First-principles data

Compound & Symmetry & System & Theory & Remark & Result & measured \\
\hline
Ni$_4$AgCuSn$_2$ & #166 & +1.5% uniaxial strain along [0001] & GGA-PBEsol & - & density of states within about 0.2 eV of the Fermi energy 0.524 states/eV per atom; E$_{strained}$ − E$_{unstrained}$ 1.725 meV per atom; uniaxial stress σ (positive in tension) 2.826 GPa & - \\
tetragonal barium titanate & #99 & +2% biaxial strain in the (110) plane & MACE-MPA-0+D3(BJ) (machine-learned potential) & - & E$_{strained}$ − E$_{unstrained}$ 8.423 meV per atom; average of the two in-plane principal stresses (tension taken as positive) 4.907 GPa & - \\
NaLaFeTaO6 & F-43m & at 9 GPa & r²SCAN & - & magnetic moment 0.1 Bohr magnetons per atom & - \\
Eu$_5$Si$_2$Sb$_2$ & #64 & - & PBE+U & - & volume 32 Å3/atom & - \\
Sc$_3$InBN$_5$ & #160 & - & revTPSS & - & directional harmonic mean hole mass ⟨1/m$_h$*⟩⁻¹ 0.599 m0 & - \\
Ni3Cu3Sn2 & Pmm2 & +3.6% uniaxial strain along [001] & GGA-PBE & - & length of lattice vector a 4.301 angstrom; cell parameter along the b axis 5.351 angstrom; lattice parameter c 4.809 angstrom; crystallographic density D$_x$ 9.064 g/cc; average nearest-neighbor distance 2.620 angstrom; shortest Ni–neighbor distance in the first coordination shell 2.583 angstrom & - \\
Ti2PbC & P63/mmc & +1.5% biaxial strain in the (0001) plane & GGA-PBEsol & - & density of states within about 0.2 eV of the Fermi energy 0.558 states/eV per atom; E$_{strained}$ − E$_{unstrained}$ 5.956 meV per atom; average of the two in-plane principal stresses (tension taken as positive) 4.686 GPa & - \\
NaTl-type LiZn & - & - & SevenNet-l3i5 (machine-learned potential) & - & volume 15 Å3/atom & volume 15.14 Å³/atom (diffraction) \\
SnZnO2 & P3m1 & - & GGA-PBEsol & without LO-TO splitting & highest-frequency Γ mode without LO–TO splitting 473 1/cm & - \\
YScN2 & C2/m & +2% biaxial strain in the (001) plane & GGA-PBEsol & - & volume 13 Å3/atom & - \\
Ba$_2$MnReSb$_4$ & #119 & - & GGA-PBE & - & enthalpy of formation -0.3 eV per atom & - \\
Sr2HfSnO6 & P4/m & - & MACE-MPA-0+D3(BJ) (machine-learned potential) & without LO-TO splitting & highest-frequency Γ mode without LO–TO splitting 744 1/cm & - \\
Ga$_4$SeS$_3$ & #156 & +1.5% biaxial strain in the (0001) plane & PBE+D3(BJ) & - & length of lattice vector a 3.687 angstrom; lattice parameter c 15.42 angstrom; crystallographic density D$_x$ 4.152 g/cc; average nearest-neighbor distance 2.390 angstrom; shortest S–neighbor distance in the first coordination shell 2.369 angstrom; distance from S to its farthest first-shell neighbor 2.371 angstrom & - \\
Mn$_3$Fe$_3$Sn$_2$ & #187 & - & GGA-PBEsol & - & enthalpy of formation 0.1 eV per atom & - \\
Ti$_2$TaNbN$_4$ & #160 & - & r²SCAN & - & volume 10 Å3/atom & - \\
ditungsten nitride & #164 & - & RPBE & - & volume 13 Å3/atom & - \\
Ta$_3$NbC$_4$ & #25 & - & PET-OMat-S (machine-learned potential) & without LO-TO splitting & highest-frequency Γ mode without LO–TO splitting 663 1/cm & - \\
W$_3$SnS$_3$Se$_5$ & #156 & - & LDA (VWN) & - & theoretical VBM–CBM gap 0.0 eV & - \\
Cd$_2$SnZnO$_4$ & #38 & - & GGA-PBEsol & doubtful: the gap is so narrow that the bands may be inverted & effective mass of electrons 0.60 m0 & - \\
Ge$_4$SSe$_3$ & #9 & - & HSE06@PBE & - & theoretical VBM–CBM gap 1.2 eV & GeS0.25Se0.75 (alloy, Pnma): band gap 1.27 eV (nanostructure, diffuse reflectance) \\
KBiZr$_2$O$_6$ & #123 & - & optB88-vdW & - & volume 14 Å3/atom & - \\
Cr$_2$WMoN$_4$ & #156 & P3m1 order with 14% unlike pairs & GGA-PBE & - & volume 9 Å3/atom & - \\
Hf$_2$Sn$_2$S$_7$Se & #8 & - & SevenNet-l3i5 (machine-learned potential) & - & minimum optical phonon frequency ω$_{min}$ at the Γ point (imaginary modes negative) 46.17 1/cm & - \\
SnGeAs4Se8 & - & sheet & r2SCAN+rVV10 & doubtful & ionization potential (IP) 5.4 eV & - \\
CsSnI$_2$Br perovskite & #123 & +1.5% uniaxial strain along [100] & PET-MAD-S 1.6 (machine-learned potential) & - & volume 46 Å3/atom & - \\
Zr$_3$N & #167 & -2.25% biaxial strain in the (0001) plane, other dimensions held & PBE+rVV10L & - & DOS at E$_F$ 0.839 states/eV per atom & - \\
MoReS$_2$Se$_2$ & #187 & - & DFT-LDA & - & density of states within about 0.2 eV of the Fermi energy 0.393 states/eV per atom & - \\
Sn$_3$C & #164 & - & DFT-LDA & - & density of states within about 0.2 eV of the Fermi energy 0.388 states/eV per atom & - \\
CdPbTe$_2$ & #160 & - & LAK & - & volume 44 Å3/atom & - \\
BiFe$_2$AlO$_6$ & #146 & +3.6% shear strain between [1-100] and [0001] & HSE & - & theoretical smallest direct gap 2.588 eV; highest spin magnetic moment among all atomic sites 4.136 Bohr magnetons & - \\
chromium(III) chloride & - & 2D sheet, +1.5% biaxial strain in its plane & MS2 & - & highest spin magnetic moment among all atomic sites 2.701 Bohr magnetons & - \\
potassium bromide & #225 & on the lattice of KCl & HSE06@PBE & - & theoretical smallest direct gap 5.964 eV & unstrained KBr (Fm-3m): band gap 7.4 eV \\